Calculated properties

Task: estimate the DD-PBE0 result for 1T-HfSe2 (P-3m1) (-1.6% uniaxial strain along [1-100]).
Answer: calculated bandgap energy 0.82 eV
In experiments on unstrained HfSe2 (P-3m1), the band gap is 1.1 eV.

Q: What does r²SCAN+SOC give for GePbSi$_{2}$C$_{3}$Sn (Cm)?
A: The calculated bandgap energy is 0.00 eV.